Formula & Space group & observed & Method & Volume [Å³ per atom] \\
\hline
FeCo2B & Pnma & - & GGA-PBEsol & 9 \\
cubic Ta & Im-3m, #229 & volume = 18.06 Å³/atom (diffraction) & LAK & 19 \\
Ir3CoSi2 & Pmc21 & - & SevenNet-l3i5 (machine-learned potential) & 13 \\
tetragonal CaMgAg₅ & I-4m2, #119 & - & HSE12s & 21 \\
orthorhombic Be₂Zr & Cmmm, #65 & - & r2SCAN meta-GGA & 14 \\
monoclinic HfTiS₂Se₂ & Pm, #6 & - & r²SCAN+D3(BJ) & 22 \\
La2Zn3Ag5 & C2 & - & SOGGA & 20 \\
trigonal La₂Pd₆Zn & P-3m1, #164 & - & PET-OMAD-S (machine-learned potential) & 19 \\